When Al4AsSb3 (R3m) (+3% biaxial strain in the (0001) plane) is calculated with PBEsol, the strain-induced change in total energy is 17.63 meV/atom and the mean biaxial stress (tension positive) is 3.272 GPa. When W3ZrGeSi7 (I4mm) (on the lattice of W3MoGeSi7) is calculated with LDA, the computed band gap is 0.0 eV. When BaSrHfTiO₆ (Pmmm, #47) ((100) biaxial strain, ε = -2%) is calculated with r2SCAN, the cell volume per atom is 13 Å³ per atom. We ran PET-OMat-S (machine-learned potential) on Ca₆SnGeO₂ (P4/mmm, #123) (ordering with P4/mmm symmetry, 67% of pairs unlike) and found that its relative energy vs. Fm3̄m ordering is -1.638 meV/atom. When Sr2ZrMnO6 (P4/mmm) is calculated with SCAN (remark: not the ground state), the magnetization M is 0.3 Bohr magnetons per atom. When PbCd2Se3 (P-3m1) is calculated with PET-MAD-S 1.6 (machine-learned potential) (remark: without LO-TO splitting), the maximum zone-center phonon frequency (no LO-TO splitting) is 163 cm-1. When HfZr₂GeO₈ (I4̄, #82) ((001) biaxial strain, ε = -0.5%) is calculated with HSE06@PBE, the computed minimum vertical band gap is 6.417 eV. When rhombohedral tetraaluminium tricarbide (R3̄m, #166) ((112̄0) biaxial strain, ε = +1.2%) is calculated with SevenNet-l3i5 (machine-learned potential), the cell volume per atom is 12 Å³ per atom. Experiment gives unstrained Al4C3 (R-3m) a volume of 11.42 Å³/atom (diffraction). When Fe13Co3 (P4/mmm) is calculated with PW91, the mean density of states in a window of roughly ±0.4 eV centred on EF is 0.740 states/eV per atom, the spin polarization around the Fermi energy is 7.22 % and the maximum atom-resolved spin moment is 2.529 μB. When YAgV₃O₈ (P3m1, #156) is calculated with PBE+U, the magnetization M is 0.2 Bohr magnetons per atom. When Pb₃SnSeTe₃ (P4/mmm, #123) is calculated with PET-OMAD-S (machine-learned potential), the Voigt–Reuss–Hill shear modulus is 20.05 GPa, the Young's modulus E in the Hill approximation is 51.32 GPa, the second-order elastic constant C11 is 66.44 GPa, the second-order elastic constant C12 is 48.54 GPa, the second-order elastic constant C13 is 1.30 GPa and the second-order elastic constant C33 is 114.7 GPa. When ZnSbS (Pnma, #62) is calculated with LDA, the cell volume per atom is 24 Å³ per atom. We ran PBE on Cd3Hg2S3Se2 (R3m) (-1.5% biaxial strain in the (0001) plane) and found that its cell volume per atom is 27 Å³ per atom. We ran rVV10 on ordered W₀.₅Mo₀.₅S₂ (P6̄m2, #187) and found that its cell volume per atom is 19 Å³ per atom. We ran rev-vdW-DF2 on rhombohedral graphite (C) (R-3m) (+1.5% biaxial strain in the (0001) plane, other dimensions held) and found that its strain-induced change in total energy is 14.53 meV/atom and its mean biaxial stress (tension positive) is 17.37 GPa. We ran PET-OMat-S (machine-learned potential) on ordered In₀.₂₅Ga₀.₇₅P (R3m, #160) ([11̄00] axis strained uniaxially by +1.2%) and found that its strain-induced change in total energy is 1.086 meV/atom and its stress along the uniaxial loading direction (positive for tension) is 1.294 GPa. When Ag₂H₂OSe (Pm, #6) (same cell size and shape as Ag₂H₂OS) is calculated with PBEsol, the computed band gap is 0.0 eV. We ran PET-OMAD-S (machine-learned potential) on AgCu2Al6 (P2/m) and found that its cell volume per atom is 17 Å³ per atom. When Al₆PN₅ (P31m, #157) is calculated with PET-OMAD-S (machine-learned potential), the lowest optical-branch frequency at the BZ center (negative for an imaginary mode) is 198.7 cm-1. We ran PBE on Ba₂SbPO₆ (Fm3̄m, #225) and found that its hole eff. mass (directional harmonic avg.) is 0.940 m₀. When a 2D sheet of SnCdSSe (in-plane εxx = εyy = +0.8%) is calculated with LDA, the lowest optical-branch frequency at the BZ center (negative for an imaginary mode) is 60.93 cm-1. When a 2D sheet of Ag₂Ga₂SeSTe₂ (same cell size and shape as In₂Ga₂SeSTe₂) is calculated with PBEsol+D3(BJ), the VBM depth below vacuum is 3.7 eV. We ran r2SCAN on AgCu₂Sn (R3m, #160) (under 4 GPa) and found that its cell volume per atom is 15 Å³ per atom. We ran LDA on CSi3 (P3m1) and found that its mean density of states in a window of roughly ±0.2 eV centred on EF is 0.165 states/eV per atom. We ran PBEsol on a 2D sheet of GeSb₂S₄ (same cell size and shape as GeSb₂Se₄) (remark: doubtful) and found that its work function Φ is 6.4 eV. We ran PBEsol on Co6Pd (P-3m1) and found that its a-axis lattice constant is 2.519 Å, its unit-cell edge length c is 28.19 Å, its density is 9.863 g cm⁻³, its average nearest-neighbor distance is 2.429 Å, its shortest Pd–neighbor distance in the first coordination shell is 2.519 Å and its longest Pd bond length in the first coordination shell is 2.636 Å. When MgZnCr₂O₆ (R3, #146) is calculated with PBE+U, the a-axis lattice constant is 5.049 Å and the unit-cell edge length c is 13.97 Å. When ordered GeSe₀.₂Te₀.₈ (R3m, #160) is calculated with PBE (remark: doubtful: it includes the strain energy of another functional's geometry), the ΔHf is 0.0 eV per atom. When columbium carbide (P6₃/mmc, #194) (same cell size and shape as NbN) is calculated with PET-OMAD-S (machine-learned potential), the second-order elastic constant C44 is 128.7 GPa, the νH is 0.292, the aggregate compressional wave velocity VP is 8.323 km s⁻¹, the transverse wave speed cT in a polycrystalline solid is 4.512 km s⁻¹ and the elastic Debye temperature θD is 685.5 K. Measurements on unstrained NbC (Fm-3m) find a Poisson's ratio of 0.229. Measurements on unstrained NbC (NaCl type, Fm-3m) find a Debye temperature of 761 K (calorimetric). When rhombohedral tungsten(IV) sulfide is calculated with HSE06@PBE, the computed band gap is 1.5 eV. Experiment gives it an optical gap of 2.07 eV (3R). When rock-salt LaS (Fm-3m) is calculated with SevenNet-l3i5 (machine-learned potential) (remark: without LO-TO splitting), the maximum zone-center phonon frequency (no LO-TO splitting) is 245 cm-1. We ran Vashishta (force field) on beta-quartz silicon(IV) oxide ((101̄0) biaxial strain, ε = +3%) and found that its cell volume per atom is 14 Å³ per atom. Experimentally, unstrained SiO2 (P6222) has a volume of 13.23 Å³/atom (diffraction).